Calculations on chromium vanadate (CrVO4) (Cmmm) (uniaxially strained by -3% along [001], zero transverse strain) with PBEsol yield a magnetic moment of 0.5 μB/atom.

Calculations on SRO (SrRuO3) (I4/mcm) (biaxial ε_∥ = -2.4%, (001) plane) with PBE yield a magnetic moment of 0.4 μB/atom. Experiment gives SrRuO3 (Pnma) a net moment of 0.324 μB/atom (roughly, extrapolated to 0 K, by SQUID magnetometry, on a single crystal).

With PBE, we obtain for NbW3CrN5 (P3m1) (biaxial ε_∥ = -1.5%, (0001) plane) a magnetic moment of 0.1 μB/atom.

Calculations on CrNiSe2 (P-3m1) (uniaxially strained by +0.8% along [1-100]) with HSEsol yield a magnetic moment of 0.5 μB/atom.

Calculations on MnVO4 (Cmcm) (uniaxially strained by +3% along [100]) with BLYP yield a magnetic moment of 0.4 μB/atom.

Calculations on manganese germanium nitride (MnGeN2) (P3m1) with PBEsol (remark: not the ground state) yield a magnetic moment of 0.6 μB/atom.

Calculations on a sheet of VS2 (on the lattice of WS2) with WC yield a magnetic moment of 0.3 μB/atom.

Calculations on LuFeBC (P4mm) with LDA yield a magnetic moment of 0.3 μB/atom.